DFT results

NaCl-type SnAs(001) surface, 8.6 Å thick film / MACE-MPA-0 (machine-learned potential) / E_surf: 0.4 J/m²
B3N2P (R32), O substituting for N (site 2 of 2), 1 in 12 / PBE+D3(BJ) / substitution energy: -0.2 eV
Li4Fe4S4TeSe3 (P3m1) / r2SCAN meta-GGA / calculated VBM–CBM gap: 0.0 eV
orthorhombic PtNi2(001) surface (Immm, No. 71), 3.9 Å thick film / DFT (PBEsol) / E_surf: 2.4 J/m²
monoclinic TiPtSe3Te (Cm, No. 8), free-standing 2D crystal, 1 monolayer / PBE+D3(BJ) (remark: doubtful) / density of states within about 0.2 eV of the Fermi energy: 0.225 states/eV per atom
hexagonal InS (P6_3/mmc, No. 194), free-standing 2D crystal, 2-layer-thick film / PBE0@PBE / conduction band minimum below the vacuum level: 4.1 eV
rock-salt NaF (Fm-3m) / SevenNet-0+D3(BJ) (machine-learned potential) / average volume per atom: 12 Å3/atom [expt.: volume 12.49 Å³/atom (341 K, diffraction)]
InAlO3 (Cm) / DFT (PBEsol) / formation enthalpy: -2.2 eV atom⁻¹
AlB3N4, free-standing 2D crystal / PBE+D3 / conduction band minimum below the vacuum level: 1.1 eV
AlSb (F-43m), (110) surface, 6.5 Å film / DFT (PBE) (remark: doubtful: it includes the strain energy of another functional's geometry) / E_surf: 0.6 J/m²
rhombohedral SnBiSbTe4 (R3m, No. 160), free-standing 2D crystal, 1 monolayer / rev-vdW-DF2 / cleavage energy E_cl: 0.3 J/m²
tetragonal ZnCdTe2 (P-4m2, No. 115) / bond-order (force field) / compression modulus: 45 GPa
GaSb (I-4m2), (100) surface, 11.1 Å film / DFT (PBEsol) / E_vac − E_F: 4.3 eV [expt.: GaSb (F-43m): work function 4 eV (single crystal, (100) face, p-type)]
trigonal Hg2STe (P3m1, No. 156), gallium dopant on a mercury site (Ga_Hg) (next to 1 S and 3 Te), 1-in-18 replacement / DFT (PBEsol) / unit-cell parameter a: 4.386 angstrom / lattice parameter c: 7.156 angstrom / average distance from the impurity site to the 4 nearest atoms: 2.544 angstrom / ΔV_atom/V_atom: -0.534 %
tetragonal LaZnPO (P4/nmm, No. 129), neutral oxygen-site vacancy (V_O), -2.4% biaxial strain in the (001) plane of the ordered structure, 32-atom supercell, referenced to the pure elements / DFT (PBE) (remark: doubtful) / E_f: 5.8 eV
tetragonal ZrNbO4 (P-4m2, No. 115) / r2SCAN meta-GGA (remark: doubtful) / density of states within about 0.4 eV of the Fermi energy: 0.501 states/eV per atom
trigonal Hg2SSe(11-20) surface (P3m1, No. 156), 8.5 Å thick film / DFT (PBE) / calculated VBM–CBM gap: 0.9 eV
cubic BSb(110) surface (F-43m, No. 216), 9.2 Å thick film / vdW-DF-cx / E_vac − E_VBM: 4.8 eV
cubic ZrNb3N4 (Pm-3m, No. 221) / DFT (PBE) / crystal density: 7.962 g/cm³ / mean nearest-neighbour distance: 2.231 angstrom / unit-cell parameter a: 4.462 angstrom / Zr–neighbour distance averaged over the 6 closest atoms: 2.231 angstrom / Nb–neighbour distance averaged over the 6 closest atoms: 2.231 angstrom
rhombohedral InGaSSe (R3m, No. 160), free-standing 2D crystal, 1 monolayer / HSE06 hybrid DFT (remark: doubtful) / E_vac − E_VBM: 6.4 eV
ZrS2, neutral Zr vacancy in a sheet, 36-atom cell / r2SCAN meta-GGA / conduction band minimum below the vacuum level: 5.2 eV
monoclinic Pt2GeSi(010) surface (P2_1/m, No. 11), 7.3 Å thick film / DFT (PBEsol) / E_vac − E_F: 4.8 eV
rhombohedral W2S3Se (R3m, No. 160), chlorine dopant on a sulfur site (Cl_S) (site 1 of 3), 1-in-12 replacement / PBE+D3(BJ) (remark: doubtful) / total magnetic moment per cell: 0.238 μ_B / maximum local spin moment: 0.042 μ_B
Sn2GeS2Se4, neutral antisite germanium on the tin sublattice (Ge_Sn) (next to 3 S and 3 Se) in a sheet, 27-site supercell / DFT (PBEsol) (remark: doubtful) / conduction band minimum below the vacuum level: 5.4 eV
CsCl-type CsI(110) surface, 15.9 Å thick film / DFT (PBEsol) / calculated VBM–CBM gap: 3.5 eV [expt.: bulk CsI (Pm-3m): band gap 6.2 eV]
tetragonal WGeSi(110) surface (I4mm, No. 107), 9.3 Å thick film / PET-OMat-S (machine-learned potential) / E_surf: 1.7 J/m²
cubic Cs6TeSF2 (Fm-3m, No. 225) / RPBE / average electron effective mass: 0.28 m0
In2GaAl3As6 (C2/m) / vdW-DF / density of states within about 0.4 eV of the Fermi energy: 0.341 states/eV per atom
trigonal Tl2TiF6 (P-3m1, No. 164) / DFT (PBEsol) / unit-cell parameter a: 5.881 angstrom / lattice parameter c: 4.786 angstrom / crystal density: 6.610 g/cm³ / mean nearest-neighbour distance: 2.104 angstrom / Tl–neighbour distance averaged over the 12 closest atoms: 2.999 angstrom [expt.: a = 5.961, c = 4.856 Å (powder X-ray diffraction)]
monoclinic BiSbBr6 (C2, No. 5) / vdW-DF-cx / average volume per atom: 35 Å3/atom
orthorhombic MnVO4(100) surface (Cmmm, No. 65), 12.6 Å thick film / DFT-LDA / magnetization M: 0.5 μ_B/atom
hexagonal BaNa9(11-20) surface (P-6m2, No. 187), 7.8 Å thick film / WC / E_vac − E_F: 1.7 eV